First-principles data

We ran GGA-PBE on AuInSn (P3m1) and found that its a is 3.772 Å, its lattice parameter c is 6.133 Å, its theoretical density is 9.460 g/cc, its ⟨dNN⟩ is 2.844 Å and its smallest interatomic separation is 2.837 Å.

We ran GGA-PBEsol on Ag₂TaNbO₆ (R3̄) and found that its a is 5.469 Å and its lattice parameter c is 13.82 Å.

We ran GGA-PBE on ScTiCo₄ (F4̄3m) and found that its a is 6.769 Å.

We ran PBE+D3(BJ) on In_{Nb} (site 2 of 3) in TaNb₃S₄Se₄ (P3m1) (1 in 9) and found that its a is 3.384 Å, its lattice parameter c is 24.08 Å, its average distance from the dopant site to its 6 nearest neighbors is 2.750 Å and its volume change per atom is 1.729 %.

We ran r²SCAN on C_{N} (site 1 of 3) in Hf₃ZrN₄ (Pmmm) (6.25% C) and found that its a is 3.206 Å, its unit cell dimension b is 4.536 Å, its lattice parameter c is 6.432 Å, its average distance from the dopant site to its 6 nearest neighbors is 2.250 Å and its volume change per atom is 0.519 %.

As measured, Nb3Sn (Pm-3n) has a = 5.281 Å (beta-tungsten type, single crystal, cubic phase, above 43 K transformation, x-ray diffraction) and a density of 8.92 g/cm³ (Cr3Si type, from X-ray cell, X-ray density). We ran GGA-PBEsol on A15 Nb₃Sn (Pm3̄n) and found that its a is 5.255 Å, its theoretical density is 9.093 g/cc, its ⟨dNN⟩ is 2.705 Å and its mean Sn–neighbor distance (12 nearest neighbors) is 2.938 Å.

We ran GGA-PBE on Si_{B} in CdB₂ZrO₆ (R3̄) (1 in 8) and found that its a is 5.017 Å, its lattice parameter c is 15.89 Å, its average distance from the dopant site to its 3 nearest neighbors is 1.648 Å and its volume change per atom is 1.759 %.

We ran r2SCAN+rVV10 on As_{Te} in Ti₂CTe₂ (I4/mmm) (1 in 10) and found that its a is 4.138 Å, its lattice parameter c is 13.05 Å, its average distance from the dopant site to its 4 nearest neighbors is 2.575 Å and its volume change per atom is -1.038 %.

When Mn_{Ru} (site 3 of 4) in Ru₄Ir (P3̄m1) (12.5% Mn) is calculated with GGA-PBE, the a is 2.715 Å, the lattice parameter c is 21.39 Å, the average distance from the dopant site to its 12 nearest neighbors is 2.626 Å and the volume change per atom is -1.879 %.

When In₈P₃As₅ (Pm) is calculated with r²SCAN, the a is 7.384 Å, the unit cell dimension b is 4.266 Å and the lattice parameter c is 14.15 Å.

We ran GGA-PBEsol on Ti2GeSi3 (C2) and found that its a is 4.821 Å, its unit cell dimension b is 8.277 Å, its lattice parameter c is 4.918 Å, its theoretical density is 4.904 g/cc, its ⟨dNN⟩ is 2.549 Å and its cell angle beta (conventional cell) is 119.3 °.

When SnSSe (Cm) is calculated with GGA-PBE, the a is 13.10 Å, the unit cell dimension b is 7.638 Å, the lattice parameter c is 7.632 Å and the cell angle beta (conventional cell) is 124.3 °.

We ran GGA-PBE on Sb_{Ge} in Pd₄Al₃Ge (R3) (1 in 4) and found that its a is 7.018 Å, its lattice parameter c is 8.572 Å, its average distance from the dopant site to its 13 nearest neighbors is 2.905 Å and its volume change per atom is 1.717 %.

We ran GGA-PBEsol on Si₃C (P4̄m2) (under +1.2% of biaxial strain in the (001) plane) and found that its a is 3.454 Å and its lattice parameter c is 4.966 Å.

When AgCuClBr (P3m1) is calculated with GGA-PBEsol, the a is 3.986 Å, the lattice parameter c is 6.837 Å, the theoretical density is 5.062 g/cc, the ⟨dNN⟩ is 2.388 Å and the smallest interatomic separation is 2.271 Å.

We ran GGA-PBE on NiZnInSb (P3m1) and found that its a is 4.242 Å, its lattice parameter c is 5.082 Å, its theoretical density is 7.560 g/cc, its ⟨dNN⟩ is 2.601 Å and its smallest interatomic separation is 2.536 Å.

When Cl_{N} (site 5 of 6) in TiTa₂Nb₃N₆ (P3m1) (4.17% Cl) is calculated with r²SCAN, the a is 2.954 Å, the lattice parameter c is 17.26 Å, the average distance from the dopant site to its 6 nearest neighbors is 2.345 Å and the volume change per atom is 1.820 %.

When I_{Se} (3-fold site) in Nb₄VSe₈ (P6₃/mmc) (1 in 16) is calculated with r²SCAN, the a is 6.992 Å, the lattice parameter c is 12.92 Å, the average distance from the dopant site to its 3 nearest neighbors is 2.783 Å and the volume change per atom is 1.284 %.

We ran GGA-PBE on Zn_{Ni} in half-Heusler NiMnSb (F4̄3m) (1 in 8) and found that its a is 5.970 Å, its average distance from the dopant site to its 8 nearest neighbors is 2.688 Å and its volume change per atom is 3.127 %.

Experimentally, Ge3N4 (P63/m) has a = 8.032 Å (powder diffraction). Experimentally, Ge3N4 (phase not stated) has a density of 5.25 g/cm³ (300 K). When beta-Ge3N4 (P63/m) is calculated with LDA, the a is 7.997 Å, the lattice parameter c is 3.062 Å, the theoretical density is 5.364 g/cc, the ⟨dNN⟩ is 1.824 Å and the smallest interatomic separation is 1.822 Å.

We ran r²SCAN on Zr_{Hf} (site 1 of 2) in Hf₂TiIrSi₄ (Pm) (12.5% Zr) and found that its a is 5.027 Å, its unit cell dimension b is 3.781 Å, its lattice parameter c is 6.590 Å, its average distance from the dopant site to its 7 nearest neighbors is 2.666 Å and its volume change per atom is 0.322 %.

We ran GGA-PBEsol on Ni₂Au₂In₃Sn₃ (P3m1) and found that its a is 4.266 Å and its lattice parameter c is 13.00 Å.

We ran GGA-PBEsol on Zn_{Pd} in NdPd₂Si₂ (I4/mmm) (under +1.6% of biaxial strain in the (001) plane, 25% Zn) and found that its a is 4.203 Å, its lattice parameter c is 9.908 Å, its average distance from the dopant site to its 4 nearest neighbors is 2.495 Å and its volume change per atom is 0.242 %.

We ran r2SCAN+D3(BJ) on In2AsBi (P4mm) and found that its a is 4.669 Å, its lattice parameter c is 5.064 Å, its theoretical density is 7.726 g/cc, its ⟨dNN⟩ is 2.870 Å and its mean layer spacing is 5.064 Å.

When H_{O} (next to 1 Ge, 1 Si and 1 Sn) in SnGeSi₂O₈ (Cmm2) (6.25% H) is calculated with r²SCAN, the a is 6.176 Å, the unit cell dimension b is 6.241 Å, the lattice parameter c is 5.826 Å, the average distance from the dopant site to its 3 nearest neighbors is 1.988 Å and the volume change per atom is 1.671 %.

When In substituting for Si in B20 NiSi (P213) (6.25% In) is calculated with GGA-PBE, the a is 4.556 Å, the average distance from the dopant site to its 7 nearest neighbors is 2.600 Å and the volume change per atom is 2.491 %.

As measured, YTaO4 (P2/c) has a = 5.108 Å (powder XRD, on the paper's own axes). As measured, YTaO4 (M' monoclinic, P2/c) has a density of 7.55 g/cm³ (lightly doped phosphor). When M'-YTaO₄ (P2/c) is calculated with GGA-PBE, the a is 5.148 Å, the unit cell dimension b is 5.539 Å, the lattice parameter c is 5.335 Å, the theoretical density is 7.335 g/cc, the ⟨dNN⟩ is 1.991 Å and the cell angle beta (conventional cell) is 96.46 °.

We ran GGA-PBEsol on Ni_{Co} in fluorite-type CoSi₂ (Fm3̄m) (1 in 8) and found that its a is 5.317 Å, its average distance from the dopant site to its 8 nearest neighbors is 2.328 Å and its volume change per atom is 0.249 %.

When In_{Ge} in GeSiC₂ (P4̄m2) (1 in 8) is calculated with r²SCAN, the a is 3.173 Å, the lattice parameter c is 4.508 Å, the average distance from the dopant site to its 4 nearest neighbors is 2.152 Å and the volume change per atom is 2.199 %.

When Cd₄Se₃Te (Pmm2) is calculated with r²SCAN, the a is 4.420 Å, the unit cell dimension b is 8.840 Å and the lattice parameter c is 6.223 Å.

We ran GGA-PBE on Sn_{Si} in C54 TiSi₂ (under +2.4% of biaxial strain in the (001) plane, 1 in 24) and found that its a is 4.919 Å, its unit cell dimension b is 8.463 Å, its lattice parameter c is 8.576 Å, its average distance from the dopant site to its 10 nearest neighbors is 2.810 Å and its volume change per atom is 0.769 %.

We ran GGA-PBEsol on In_{Ca} in MgCaO₂ (R3̄m) (1 in 7) and found that its a is 3.188 Å, its lattice parameter c is 15.73 Å, its average distance from the dopant site to its 6 nearest neighbors is 2.379 Å and its volume change per atom is 0.964 %.